{"compound": "calcium indate", "space_group": "Fd-3m, cubic", "system": "(001) plane strained biaxially by -2.4%", "method": "GGA-PBEsol", "computed bandgap energy [eV]": 2.06, "experimental value": "unstrained CaIn2O4 (Pnma): band gap 3.2 eV (powder, approximate, RuO2-loaded photocatalyst)"}
{"compound": "1T-platinum ditelluride", "system": "(0001) plane strained biaxially by -0.8%", "method": "r²SCAN", "volume per atom [Å³/atom]": 26.1, "experimental value": "unstrained PtTe2 (P-3m1): volume 24.43 Å³/atom (diffraction)"}